Relaxed structures from a DFT study of interstitial Ti in Sb2Se3 (Pnma)

They can include metastable forms and reference structures, such as a clean host or a free molecule. Learned potentials proposed many of the starting structures, and made any amorphous part.

A periodic cell (Sb48Se72Ti, charge +2, atomic moments summing to 1.4 μB), relaxed in r2SCAN+rVV10:
121
Lattice="0 11.9659 11.609 0 11.9659 -11.609 -12.0115 0 11.609" pbc="T T T"
Se -0.657 10.937 -7.233
Se -0.658 14.983 -7.231
Sb -1.789 8.967 -5.329
Sb -1.769 12.969 -5.333
Sb -6.275 10.923 -4.049
Se -2.545 6.947 -3.521
Se -2.566 10.951 -3.547
Se -2.563 14.978 -3.549
Sb -0.361 2.971 -2.07
Sb -0.387 10.954 -1.952
Sb -0.378 6.939 -1.937
Sb -0.387 14.965 -1.949
Sb -0.375 18.98 -1.933
Se -5.344 12.953 -1.746
Se -5.394 9.019 -1.523
Se -5.404 16.891 -1.54
Sb -7.841 12.948 -1.19
Se -1.481 4.92 -0.59
Se -1.572 8.955 -0.605
Se -1.594 12.961 -0.633
Se -1.57 16.967 -0.606
Se -1.482 21 -0.591
Sb -7.771 8.903 -0.504
Sb -4.285 7.028 0.382
Sb -4.295 18.889 0.37
Sb -4.363 11.022 0.454
Sb -4.367 14.896 0.456
Se -10.356 11.114 0.684
Se -6.697 7.033 1.41
Ti -8.502 12.945 1.413
Se -6.748 10.989 1.604
Se -6.754 14.924 1.6
Sb -11.783 12.965 2.01
Se -3.484 5.042 2.198
Se -3.567 9.041 2.205
Se -3.573 16.877 2.198
Se -3.49 20.865 2.187
Se -3.521 12.964 2.265
Se -9.446 8.976 3.624
Se -9.443 16.95 3.624
Se -9.642 12.961 3.705
Sb -5.645 5.037 3.771
Sb -5.645 20.883 3.77
Sb -5.701 9.001 3.859
Sb -5.663 12.963 3.905
Sb -5.7 16.921 3.859
Se -0.633 6.959 4.263
Se -0.653 10.964 4.288
Se -0.654 14.96 4.289
Se -0.632 18.967 4.262
Se -4.474 3.012 5.089
Se -4.444 7.007 5.149
Se -4.441 18.91 5.147
Se -4.47 22.891 5.09
Se -4.465 10.944 5.21
Se -4.463 14.978 5.207
Sb -10.272 6.928 5.344
Sb -10.27 19.004 5.34
Sb -10.329 10.87 5.531
Sb -10.327 15.063 5.528
Sb -1.744 12.964 6.176
Se -7.531 5.042 6.335
Sb -1.783 4.998 6.273
Sb -1.75 8.964 6.253
Sb -1.752 16.957 6.252
Se -7.527 20.859 6.335
Se -7.553 12.964 6.434
Se -7.551 8.975 6.457
Se -7.546 16.937 6.461
Se -11.378 4.981 7.296
Se -11.401 8.928 7.32
Se -11.404 12.963 7.344
Se -11.398 16.997 7.32
Sb -6.279 3.012 7.563
Sb -6.334 6.979 7.762
Sb -6.361 10.974 7.802
Sb -6.358 14.935 7.812
Sb -6.329 18.924 7.762
Se -2.529 10.972 8.036
Se -2.534 14.951 8.037
Se -2.539 7.006 8.088
Se -8.596 3.047 9.032
Se -8.592 22.843 9.035
Se -8.544 6.972 9.318
Se -8.553 10.98 9.343
Se -8.533 18.937 9.326
Se -8.546 14.94 9.351
Sb -0.361 10.977 9.541
Se -5.385 8.962 10.09
Se -5.371 12.956 10.115
Se -5.373 16.95 10.102
Se -1.507 12.96 10.965
Sb -7.775 5.04 11.1
Sb -7.774 8.984 11.142
Sb -7.763 12.952 11.159
Sb -7.761 16.925 11.155
Sb -4.257 10.94 12.013
Sb -4.251 14.979 12.016
Se -10.511 10.968 12.21
Se -10.505 14.958 12.21
Se -10.354 2.843 12.289
Se -10.481 6.958 12.251
Se -10.479 18.966 12.252
Se -6.709 6.913 13.002
Se -6.643 10.94 13.081
Se -6.636 14.967 13.09
Sb -11.682 8.97 13.58
Sb -11.69 12.967 13.571
Sb -11.679 16.962 13.575
Sb -11.588 4.981 13.689
Sb -11.593 20.942 13.701
Se -3.456 12.951 13.813
Se -9.491 8.99 15.13
Se -9.51 12.964 15.125
Se -9.492 16.936 15.132
Sb -5.664 12.958 15.312
Sb -10.274 10.978 16.933
Sb -10.278 14.959 16.94
Se -7.486 12.947 17.885
Se -11.38 8.978 18.907
Se -11.395 12.962 18.874

A periodic cell (Sb48Se72Ti), relaxed in r2SCAN+rVV10:
121
Lattice="0 11.9659 11.609 0 11.9659 -11.609 -12.0115 0 11.609" pbc="T T T"
Se -0.684 10.926 -7.233
Se -0.685 14.974 -7.241
Sb -1.775 8.91 -5.284
Sb -1.783 12.967 -5.298
Sb -6.3 10.956 -3.89
Se -2.515 6.877 -3.513
Se -2.548 10.932 -3.519
Se -2.545 14.984 -3.517
Se -8.468 10.994 -2.237
Sb -0.344 10.937 -1.981
Sb -0.336 14.968 -1.963
Sb -0.35 6.88 -1.861
Sb -0.332 19.025 -1.816
Se -5.368 8.96 -1.494
Se -5.303 12.957 -1.467
Se -5.37 16.96 -1.493
Se -1.533 4.883 -0.611
Se -1.548 8.941 -0.627
Se -1.53 12.959 -0.649
Se -1.551 16.963 -0.619
Se -1.545 21.008 -0.597
Sb -7.762 8.948 -0.464
Sb -7.686 12.96 -0.422
Sb -4.264 6.958 0.448
Sb -4.248 14.962 0.448
Sb -4.246 10.957 0.45
Sb -4.26 18.967 0.463
Se -10.474 10.994 0.811
Se -6.645 6.968 1.501
Se -6.626 10.951 1.503
Se -6.624 14.973 1.505
Sb -11.834 12.949 2.184
Se -3.475 4.977 2.279
Se -3.471 8.943 2.26
Se -3.478 12.962 2.256
Se -3.474 16.969 2.268
Se -3.481 20.949 2.289
Se -9.508 8.988 3.581
Se -9.56 12.945 3.606
Se -9.514 16.906 3.563
Sb -5.659 5.005 3.819
Sb -5.646 8.975 3.812
Sb -5.675 12.963 3.803
Sb -5.65 16.953 3.817
Sb -5.67 20.911 3.82
Se -0.605 10.942 4.198
Se -0.618 14.965 4.224
Se -0.643 6.975 4.297
Se -0.654 18.924 4.313
Se -4.521 2.976 5.186
Se -4.474 6.983 5.197
Se -4.486 10.974 5.169
Se -4.483 14.951 5.17
Se -4.485 18.935 5.21
Se -4.53 22.936 5.188
Sb -10.282 6.929 5.394
Sb -10.301 10.938 5.425
Sb -10.304 14.98 5.419
Sb -10.268 18.964 5.374
Sb -1.777 12.937 6.033
Sb -1.769 5.031 6.321
Sb -1.711 9.005 6.265
Sb -1.719 16.875 6.286
Se -7.539 4.977 6.445
Se -7.54 8.981 6.44
Se -7.545 12.954 6.426
Se -7.551 16.931 6.448
Se -7.578 0.994 6.475
Se -7.553 20.934 6.451
Se -11.317 4.955 7.203
Se -11.388 8.921 7.333
Se -11.404 12.954 7.343
Se -11.374 16.989 7.31
Sb -6.291 2.987 7.73
Sb -6.357 6.984 7.811
Sb -6.346 10.967 7.784
Sb -6.346 14.938 7.781
Sb -6.365 18.92 7.816
Se -2.486 7.067 8.088
Se -2.405 11.103 8.056
Se -2.411 14.777 8.057
Ti -1.039 12.939 9.185
Se -8.468 2.954 9.361
Se -8.542 6.969 9.355
Se -8.523 10.974 9.354
Se -8.516 14.94 9.361
Se -8.554 18.938 9.358
Sb -11.527 3.391 10.013
Sb -11.527 22.487 10.026
Se -5.362 8.983 10.118
Se -5.365 16.925 10.12
Se -5.365 12.96 10.157
Sb -7.766 4.989 11.142
Sb -7.745 8.992 11.165
Sb -7.753 12.952 11.197
Sb -7.748 16.924 11.171
Se -1.716 12.944 11.406
Sb -4.267 11.004 12.094
Sb -4.259 14.921 12.095
Se -10.499 6.929 12.248
Se -10.49 10.941 12.189
Se -10.493 14.983 12.183
Se -10.504 18.974 12.266
Se -10.468 2.925 12.41
Se -6.651 6.981 13.103
Se -6.686 10.955 13.137
Se -6.68 14.955 13.132
Sb -11.679 8.97 13.555
Sb -11.647 12.956 13.569
Sb -11.68 16.94 13.571
Sb -11.721 5.031 13.699
Sb -11.726 20.869 13.749
Se -3.597 12.956 13.964
Se -9.475 8.925 15.104
Se -9.459 12.966 15.074
Se -9.475 16.979 15.119
Sb -5.79 12.966 15.453
Sb -10.228 10.907 16.886
Sb -10.228 14.973 16.879
Se -11.387 12.938 18.747
Se -11.3 8.984 18.782

A periodic cell (Sb48Se72Ti, charge -2), relaxed in r2SCAN+rVV10:
121
Lattice="0 11.9659 11.609 0 11.9659 -11.609 -12.0115 0 11.609" pbc="T T T"
Se -0.663 10.944 -7.277
Se -0.726 14.951 -7.261
Sb -1.775 8.954 -5.363
Sb -1.777 12.946 -5.317
Sb -6.378 11.01 -3.744
Se -2.57 6.962 -3.544
Se -2.509 10.926 -3.522
Se -2.537 14.954 -3.52
Se -8.576 10.944 -2.237
Sb -0.292 2.985 -1.952
Sb -0.391 6.984 -2.003
Sb -0.307 10.924 -1.972
Sb -0.316 14.949 -1.995
Sb -0.303 18.976 -1.977
Se -5.376 8.968 -1.527
Se -5.391 13.023 -1.403
Se -5.373 16.876 -1.379
Se -1.508 12.911 -0.667
Se -1.501 16.993 -0.666
Se -1.559 4.976 -0.641
Se -1.543 8.969 -0.608
Se -1.538 20.937 -0.614
Sb -7.749 8.975 -0.433
Sb -7.771 12.954 -0.381
Sb -4.278 7.012 0.509
Sb -4.231 18.778 0.547
Se -10.523 10.985 0.648
Sb -4.233 11.132 0.554
Sb -3.912 14.954 0.568
Se -6.676 10.933 1.411
Se -6.641 7.024 1.561
Se -7.307 14.94 1.727
Sb -11.816 12.936 1.958
Se -3.486 5.005 2.295
Se -3.493 9.07 2.314
Se -3.481 20.848 2.316
Se -3.497 13.043 2.427
Se -3.487 16.848 2.425
Ti -5.293 14.956 3.007
Se -9.492 8.967 3.558
Se -9.628 12.956 3.568
Se -9.633 16.946 3.561
Sb -5.671 5.007 3.842
Sb -5.642 9.012 3.941
Sb -5.635 20.908 3.927
Sb -6.53 12.452 4.164
Sb -6.549 17.456 4.161
Se -0.664 6.994 4.331
Se -0.663 10.983 4.292
Se -0.687 14.952 4.319
Se -0.662 18.923 4.29
Se -4.501 2.993 5.2
Se -4.473 6.96 5.228
Se -4.502 11.033 5.218
Se -4.515 18.874 5.202
Se -4.475 22.952 5.232
Sb -10.264 10.931 5.34
Sb -10.259 18.973 5.331
Sb -10.31 6.93 5.381
Sb -10.354 14.955 5.393
Se -4.353 14.954 5.397
Sb -1.761 8.983 6.247
Sb -1.815 12.998 6.244
Sb -1.82 16.899 6.237
Sb -1.771 4.995 6.294
Se -7.577 4.975 6.447
Se -7.577 1.007 6.457
Se -7.501 8.948 6.511
Se -7.506 20.948 6.505
Se -7.509 13.032 6.562
Se -7.516 16.855 6.56
Se -11.397 4.98 7.303
Se -11.397 8.916 7.279
Se -11.394 12.945 7.324
Se -11.389 16.956 7.325
Sb -5.887 14.95 7.576
Sb -6.413 2.987 7.834
Sb -6.374 6.916 7.862
Sb -6.278 10.881 7.925
Sb -6.292 19.015 7.919
Se -2.509 7.015 8.088
Se -2.564 10.971 8.07
Se -2.473 14.953 8.1
Se -8.529 18.882 9.349
Se -8.575 2.991 9.392
Se -8.56 6.99 9.382
Se -8.515 11.005 9.358
Se -8.398 14.947 9.357
Sb -0.382 10.956 9.611
Se -5.363 8.958 10.098
Se -5.305 12.916 10.213
Se -5.31 16.988 10.22
Se -1.557 12.961 10.97
Sb -7.744 13.004 11.142
Sb -7.755 16.887 11.136
Sb -7.763 4.964 11.238
Sb -7.735 8.953 11.187
Sb -4.265 10.936 12.121
Sb -4.264 14.962 12.087
Se -10.511 14.953 12.221
Se -10.647 2.991 12.253
Se -10.526 6.954 12.255
Se -10.481 10.957 12.253
Se -10.483 18.948 12.252
Se -6.663 7 13.042
Se -6.636 14.953 13.144
Se -6.633 10.924 13.167
Sb -11.824 5.009 13.567
Sb -11.686 8.98 13.615
Sb -11.704 12.96 13.575
Sb -11.705 16.949 13.58
Sb -11.682 20.926 13.619
Se -3.484 12.943 13.906
Se -9.493 8.975 15.164
Se -9.529 12.982 15.157
Se -9.529 16.919 15.158
Sb -5.666 12.949 15.453
Sb -10.31 11.007 16.993
Sb -10.309 14.948 16.994
Se -11.384 9.021 18.89
Se -11.387 12.96 18.914

A periodic cell (Sb48Se72Ti, charge -1, atomic moments summing to 0.8 μB), relaxed in r2SCAN+rVV10:
121
Lattice="0 11.9659 11.609 0 11.9659 -11.609 -12.0115 0 11.609" pbc="T T T"
Se -0.689 10.912 -7.197
Se -0.695 14.982 -7.196
Sb -1.753 8.883 -5.279
Sb -1.788 12.968 -5.27
Sb -6.281 10.955 -3.887
Se -2.509 6.834 -3.48
Se -2.552 10.909 -3.511
Se -2.539 14.996 -3.509
Se -8.451 10.983 -2.233
Sb -0.348 10.916 -1.96
Sb -0.336 14.978 -1.928
Sb -0.321 6.841 -1.801
Sb -0.295 19.069 -1.744
Se -5.364 8.952 -1.481
Se -5.299 12.957 -1.453
Se -5.363 16.953 -1.483
Se -1.541 4.86 -0.588
Se -1.55 8.928 -0.613
Se -1.536 12.948 -0.644
Se -1.555 16.968 -0.61
Se -1.555 21.032 -0.567
Sb -7.772 8.945 -0.465
Sb -7.684 12.949 -0.408
Sb -4.262 6.963 0.454
Sb -4.242 10.958 0.46
Sb -4.241 14.965 0.462
Sb -4.263 18.965 0.459
Se -10.448 10.995 0.849
Se -6.642 6.954 1.509
Se -6.62 10.947 1.52
Se -6.621 14.975 1.512
Sb -11.86 12.948 2.101
Se -3.477 4.97 2.291
Se -3.465 8.945 2.272
Se -3.481 12.959 2.27
Se -3.48 16.975 2.279
Se -3.487 20.942 2.3
Se -9.495 8.988 3.615
Se -9.563 12.946 3.638
Se -9.503 16.904 3.601
Sb -5.663 5.003 3.826
Sb -5.649 8.96 3.809
Sb -5.698 12.962 3.793
Sb -5.657 16.957 3.823
Sb -5.676 20.911 3.827
Se -0.586 10.935 4.148
Se -0.594 14.965 4.166
Se -0.637 6.974 4.293
Se -0.635 18.924 4.296
Se -4.522 2.967 5.191
Se -4.473 6.972 5.201
Se -4.5 10.967 5.159
Se -4.501 14.952 5.166
Se -4.483 18.94 5.211
Se -4.534 22.939 5.195
Sb -10.285 6.925 5.408
Sb -10.301 10.963 5.44
Sb -10.304 14.955 5.437
Sb -10.283 18.96 5.395
Sb -1.835 12.929 6.109
Sb -1.752 5.057 6.326
Sb -1.77 9.069 6.397
Se -7.532 12.953 6.444
Sb -1.774 16.795 6.411
Se -7.573 0.989 6.488
Se -7.532 4.97 6.457
Se -7.532 8.968 6.454
Se -7.548 16.934 6.463
Se -7.55 20.938 6.466
Se -11.326 4.912 7.197
Se -11.372 17.01 7.34
Se -11.378 8.892 7.353
Se -11.404 12.951 7.363
Sb -6.273 2.981 7.73
Sb -6.341 6.976 7.819
Sb -6.326 10.958 7.788
Sb -6.334 14.94 7.792
Sb -6.351 18.922 7.817
Se -2.479 7.1 8.13
Se -2.448 11.167 8.074
Se -2.45 14.703 8.075
Ti -0.792 12.937 9.233
Se -8.445 2.956 9.373
Se -8.54 6.973 9.354
Se -8.502 10.972 9.365
Se -8.51 14.935 9.368
Se -8.536 18.933 9.372
Sb -11.467 3.455 10.057
Se -5.36 8.982 10.125
Se -5.361 16.932 10.132
Sb -11.476 22.42 10.076
Se -5.353 12.951 10.159
Sb -7.774 5.001 11.133
Sb -7.743 8.996 11.178
Sb -7.742 12.953 11.209
Sb -7.744 16.901 11.192
Se -1.655 12.952 11.458
Sb -4.24 11.011 12.104
Sb -4.24 14.915 12.104
Se -10.491 10.922 12.193
Se -10.5 14.986 12.185
Se -10.507 6.902 12.263
Se -10.515 18.998 12.28
Se -10.446 2.932 12.451
Se -6.645 6.99 13.117
Se -6.674 10.954 13.135
Se -6.673 14.951 13.141
Sb -11.673 8.976 13.591
Sb -11.655 12.946 13.616
Sb -11.685 16.924 13.598
Sb -11.724 5.044 13.771
Sb -11.73 20.855 13.825
Se -3.602 12.953 13.976
Se -9.427 12.964 15.047
Se -9.449 8.897 15.098
Se -9.454 16.997 15.1
Sb -5.798 12.961 15.458
Sb -10.227 14.98 16.836
Sb -10.232 10.895 16.852
Se -11.366 12.938 18.706
Se -11.312 9.026 18.781

A periodic cell (Sb48Se72Ti, charge +1, atomic moments summing to 1.9 μB), relaxed in r2SCAN+rVV10 with forces of up to 0.11 eV/Å left:
121
Lattice="0 11.9659 11.609 0 11.9659 -11.609 -12.0115 0 11.609" pbc="T T T"
Se -0.656 10.936 -7.222
Se -0.652 14.978 -7.217
Sb -1.776 8.97 -5.344
Sb -1.762 12.961 -5.343
Sb -6.266 10.923 -4.06
Se -2.532 6.929 -3.53
Se -2.55 10.938 -3.549
Se -2.549 14.974 -3.55
Sb -0.345 2.97 -2.081
Sb -0.367 6.933 -1.952
Sb -0.374 10.947 -1.958
Sb -0.374 14.966 -1.957
Sb -0.363 18.982 -1.946
Se -5.299 12.95 -1.751
Se -5.378 9.005 -1.54
Se -5.371 16.896 -1.539
Sb -7.79 12.949 -1.168
Se -1.465 4.905 -0.601
Se -1.556 8.938 -0.614
Se -1.572 12.956 -0.637
Se -1.552 16.973 -0.614
Se -1.463 21.006 -0.597
Sb -7.745 8.899 -0.497
Sb -4.271 7.012 0.364
Sb -4.321 11.01 0.434
Sb -4.324 14.888 0.44
Sb -4.268 18.885 0.368
Se -10.343 11.104 0.675
Se -6.681 7.018 1.398
Ti -8.426 12.944 1.441
Se -6.725 10.961 1.573
Se -6.728 14.934 1.573
Sb -11.773 12.96 1.957
Se -3.476 5.03 2.187
Se -3.55 9.02 2.191
Se -3.551 16.872 2.196
Se -3.475 20.87 2.191
Se -3.516 12.947 2.251
Se -9.44 8.979 3.617
Se -9.443 16.935 3.619
Se -9.655 12.958 3.702
Sb -5.629 5.022 3.776
Sb -5.684 8.976 3.847
Sb -5.689 16.911 3.848
Sb -5.63 20.873 3.775
Sb -5.661 12.935 3.908
Se -0.625 6.951 4.264
Se -0.633 10.952 4.265
Se -0.634 14.958 4.267
Se -0.626 18.96 4.264
Se -4.457 3.008 5.091
Se -4.429 6.996 5.143
Se -4.434 18.891 5.142
Se -4.46 22.89 5.089
Se -4.45 10.924 5.194
Se -4.461 14.951 5.188
Sb -10.262 6.931 5.338
Sb -10.259 18.988 5.336
Sb -10.317 10.873 5.519
Sb -10.313 15.05 5.527
Sb -1.737 8.944 6.233
Sb -1.729 12.957 6.169
Sb -1.734 16.966 6.234
Se -7.475 0.992 6.282
Se -7.521 5.046 6.336
Sb -1.773 4.983 6.263
Se -7.521 20.86 6.337
Se -7.537 8.974 6.446
Se -7.537 12.948 6.423
Se -7.535 16.928 6.45
Se -11.365 4.969 7.285
Se -11.396 8.922 7.325
Se -11.393 16.993 7.324
Se -11.401 12.956 7.353
Sb -6.264 3.021 7.549
Sb -6.325 6.984 7.754
Sb -6.347 10.968 7.789
Sb -6.344 14.933 7.792
Sb -6.327 18.922 7.758
Se -2.511 10.972 8.023
Se -2.514 14.936 8.024
Se -2.529 7.015 8.082
Se -8.561 3.049 9.061
Se -8.563 22.855 9.055
Se -8.522 6.974 9.322
Se -8.533 10.968 9.341
Se -8.532 14.923 9.34
Se -8.528 18.924 9.32
Sb -0.345 10.976 9.527
Se -5.362 8.958 10.09
Se -5.359 12.947 10.107
Se -5.369 16.938 10.083
Se -1.479 12.953 10.964
Sb -7.741 5.029 11.11
Sb -7.752 8.978 11.135
Sb -7.758 16.917 11.133
Sb -7.745 12.945 11.16
Sb -4.245 10.934 12.016
Sb -4.246 14.965 12.012
Se -10.459 6.944 12.244
Se -10.494 10.956 12.208
Se -10.494 14.957 12.21
Se -10.462 18.968 12.249
Se -10.339 2.849 12.28
Se -6.676 6.915 13.013
Se -6.627 10.94 13.091
Se -6.628 14.959 13.086
Sb -11.667 8.956 13.564
Sb -11.677 12.954 13.564
Sb -11.669 16.951 13.568
Sb -11.575 4.968 13.653
Sb -11.573 20.942 13.659
Se -3.447 12.953 13.812
Se -9.477 8.968 15.12
Se -9.487 12.956 15.108
Se -9.481 16.942 15.125
Sb -5.652 12.95 15.319
Sb -10.257 10.965 16.918
Sb -10.258 14.944 16.92
Se -11.365 8.979 18.892
Se -11.373 12.953 18.855

A periodic cell (Sb48Se72Ti, charge +3, atomic moments summing to 0.8 μB), relaxed in r2SCAN+rVV10:
121
Lattice="0 11.9659 11.609 0 11.9659 -11.609 -12.0115 0 11.609" pbc="T T T"
Se -0.635 10.938 -7.2
Se -0.636 14.978 -7.213
Sb -1.79 8.978 -5.327
Sb -1.764 12.957 -5.322
Sb -6.281 10.937 -4.033
Se -2.526 6.965 -3.493
Se -2.555 10.944 -3.542
Se -2.55 14.984 -3.547
Sb -0.341 2.975 -2.07
Sb -0.365 6.928 -1.878
Sb -0.382 10.958 -1.922
Sb -0.378 14.97 -1.923
Sb -0.366 18.984 -1.89
Se -5.353 12.963 -1.741
Se -5.416 9.02 -1.514
Se -5.413 16.901 -1.509
Sb -7.826 12.967 -1.161
Se -1.468 4.9 -0.57
Se -1.575 8.955 -0.584
Se -1.608 12.966 -0.635
Se -1.577 16.968 -0.59
Se -1.473 21.001 -0.57
Sb -7.798 8.902 -0.499
Sb -4.304 7.047 0.383
Sb -4.302 18.883 0.382
Sb -4.366 11.036 0.482
Sb -4.361 14.889 0.509
Se -10.337 11.103 0.71
Se -6.705 7.041 1.426
Se -6.811 10.985 1.49
Se -6.792 14.937 1.526
Ti -8.521 12.944 1.57
Sb -11.78 12.96 1.911
Se -3.484 5.062 2.215
Se -3.589 9.059 2.217
Se -3.573 16.872 2.222
Se -3.485 20.863 2.217
Se -3.548 12.953 2.302
Se -9.409 16.943 3.642
Se -9.422 8.967 3.656
Se -9.61 12.959 3.747
Sb -5.65 5.036 3.772
Sb -5.649 20.888 3.781
Sb -5.705 8.992 3.901
Sb -5.697 16.921 3.894
Sb -5.684 12.963 3.985
Se -0.59 6.934 4.189
Se -0.609 18.973 4.236
Se -0.652 10.962 4.3
Se -0.654 14.963 4.308
Se -4.479 3.033 5.115
Se -4.48 22.887 5.12
Se -4.457 7.024 5.163
Se -4.459 10.949 5.23
Se -4.454 14.96 5.228
Se -4.455 18.897 5.167
Sb -10.25 6.891 5.329
Sb -10.238 19.034 5.312
Sb -10.34 10.812 5.617
Sb -10.337 15.105 5.601
Sb -1.711 12.968 6.133
Se -7.487 0.998 6.292
Sb -1.789 4.969 6.281
Sb -1.768 8.975 6.326
Sb -1.763 16.959 6.322
Se -7.535 5.061 6.36
Se -7.539 20.866 6.361
Se -7.532 8.994 6.476
Se -7.526 12.964 6.464
Se -7.531 16.93 6.469
Se -11.374 4.98 7.316
Se -11.389 8.911 7.331
Se -11.389 17.012 7.318
Se -11.401 12.965 7.372
Sb -6.279 3.025 7.57
Sb -6.339 6.985 7.798
Sb -6.343 10.98 7.844
Sb -6.337 18.934 7.783
Sb -6.347 14.942 7.854
Se -2.529 6.99 8.11
Se -2.524 10.961 8.051
Se -2.525 14.944 8.054
Se -8.594 3.063 9.072
Se -8.598 22.864 9.074
Se -8.541 7.008 9.34
Se -8.544 18.905 9.328
Se -8.535 10.986 9.369
Se -8.54 14.935 9.369
Sb -0.344 10.963 9.546
Se -5.376 8.968 10.124
Se -5.359 12.962 10.138
Se -5.377 16.951 10.124
Se -1.503 12.943 10.966
Sb -7.788 5.045 11.127
Sb -7.763 8.981 11.173
Sb -7.749 12.956 11.178
Sb -7.765 16.938 11.173
Sb -4.246 14.994 12.048
Sb -4.244 10.937 12.055
Se -10.51 10.989 12.206
Se -10.513 14.954 12.207
Se -10.321 2.806 12.306
Se -10.496 6.975 12.279
Se -10.493 18.959 12.275
Se -6.703 6.915 13.038
Se -6.626 10.952 13.127
Se -6.625 14.975 13.128
Sb -11.697 8.988 13.574
Sb -11.702 12.968 13.576
Sb -11.696 16.949 13.577
Sb -11.592 5.034 13.797
Se -3.44 12.961 13.844
Sb -11.584 20.912 13.768
Se -9.484 9.013 15.113
Se -9.506 12.968 15.119
Se -9.49 16.913 15.123
Sb -5.654 12.963 15.321
Sb -10.262 10.987 16.927
Sb -10.264 14.942 16.939
Se -11.369 8.96 18.898
Se -11.386 12.955 18.88

A periodic cell (Sb24Se36Ti, charge +4), relaxed in r2SCAN+rVV10:
61
Lattice="0 0 -11.609 0 -11.9659 0 -12.0115 0 0" pbc="T T T"
Sb -4.191 -8.959 -11.273
Sb -4.201 -4.931 -11.286
Sb -4.134 -0.972 -11.158
Se -10.478 -5.02 -11.052
Se -10.466 -9.028 -11.031
Se -10.433 -1.037 -10.938
Se -6.72 -0.974 -10.308
Se -6.606 -8.958 -10.181
Se -6.61 -4.967 -10.183
Sb -11.684 -10.994 -9.673
Sb -11.657 -7.015 -9.724
Sb -11.671 -3.035 -9.669
Se -3.376 -6.96 -9.478
Se -3.512 -10.981 -9.409
Se -3.518 -2.942 -9.413
Se -9.458 -6.998 -8.158
Se -9.502 -10.984 -8.055
Se -9.489 -3.044 -8.055
Sb -5.537 -6.942 -8.032
Sb -5.647 -10.928 -7.688
Sb -5.657 -2.937 -7.69
Se -0.665 -8.916 -7.265
Se -0.661 -5.044 -7.263
Se -0.643 -1.01 -7.299
Se -4.434 -8.915 -6.494
Se -4.432 -4.946 -6.515
Sb -10.251 -9.066 -6.395
Sb -10.235 -5.008 -6.439
Se -4.411 -0.948 -6.435
Sb -10.336 -1.035 -6.146
Sb -1.744 -10.948 -5.397
Se -7.342 -6.988 -5.368
Sb -1.939 -6.958 -5.443
Sb -1.744 -2.964 -5.378
Se -7.463 -10.995 -5.212
Se -7.458 -2.988 -5.226
Se -11.358 -10.956 -4.356
Se -11.377 -3.013 -4.313
Se -11.589 -7 -4.121
Ti -9.227 -6.919 -3.874
Sb -6.277 -1.01 -3.857
Sb -6.279 -9.06 -3.796
Sb -6.245 -4.91 -3.825
Se -2.543 -8.978 -3.579
Se -2.564 -4.965 -3.579
Se -2.494 -0.977 -3.571
Se -8.646 -8.814 -2.463
Se -8.616 -5.073 -2.452
Se -8.516 -0.996 -2.31
Sb -0.328 -0.987 -2.066
Sb -0.407 -9.001 -1.917
Sb -0.417 -4.924 -1.934
Se -5.367 -10.902 -1.637
Se -5.376 -3.036 -1.622
Se -5.328 -6.967 -1.546
Se -1.548 -11.004 -0.598
Se -1.556 -6.958 -0.609
Se -1.548 -2.898 -0.6
Sb -7.68 -11.095 -0.46
Sb -7.695 -2.845 -0.433
Sb -7.585 -6.966 -0.253

A periodic cell (Sb24Se36Ti, charge +4), relaxed in r2SCAN+rVV10 with forces of up to 0.15 eV/Å left:
61
Lattice="0 0 -11.609 0 -11.9659 0 -12.0115 0 0" pbc="T T T"
Sb -4.296 -9.097 -11.204
Sb -4.29 -4.916 -11.177
Sb -4.202 -1.016 -11.079
Se -10.417 -1.02 -10.952
Se -10.472 -9.058 -10.903
Se -10.462 -4.976 -10.888
Se -6.605 -8.978 -10.046
Se -6.613 -5.028 -10.034
Se -6.566 -1.015 -9.976
Sb -11.718 -11.066 -9.621
Sb -11.693 -2.913 -9.608
Sb -11.688 -7.011 -9.429
Se -3.392 -10.964 -9.337
Se -3.393 -3.034 -9.332
Se -3.328 -6.987 -9.121
Se -9.553 -10.965 -8.032
Se -9.507 -6.988 -8.039
Se -9.539 -3.025 -8.008
Sb -5.617 -2.961 -7.876
Sb -5.594 -10.98 -7.828
Sb -5.714 -6.983 -7.791
Se -0.651 -8.988 -7.396
Se -0.635 -4.971 -7.407
Se -0.667 -1 -7.219
Sb -2.345 -6.926 -6.516
Se -4.453 -0.999 -6.427
Se -4.512 -8.933 -6.317
Se -4.537 -5.018 -6.333
Sb -10.293 -9.022 -6.211
Sb -10.302 -4.997 -6.159
Sb -10.244 -1.035 -6.208
Sb -1.726 -11.002 -5.299
Sb -1.738 -2.931 -5.324
Se -7.537 -11.038 -5.203
Se -7.578 -7.048 -5.164
Se -7.539 -3.056 -5.191
Se -11.345 -10.943 -4.294
Se -11.397 -6.983 -4.284
Se -11.35 -3.023 -4.324
Sb -6.319 -1.06 -3.969
Sb -6.355 -9.024 -3.834
Sb -6.362 -5.07 -3.807
Se -2.645 -9.052 -3.475
Se -2.692 -4.885 -3.528
Se -2.466 -0.991 -3.531
Ti -1.563 -6.949 -3.338
Se -8.536 -9.042 -2.211
Se -8.543 -4.987 -2.202
Se -8.432 -1.031 -2.214
Sb -0.252 -0.979 -1.969
Sb -11.944 -9.122 -1.674
Sb -11.921 -4.793 -1.597
Se -5.375 -7.004 -1.523
Se -5.278 -10.967 -1.401
Se -5.281 -3.05 -1.39
Se -1.42 -6.916 -0.802
Se -1.488 -10.967 -0.636
Se -1.488 -2.933 -0.603
Sb -7.723 -11.012 -0.445
Sb -7.72 -7.036 -0.434
Sb -7.72 -3.035 -0.436
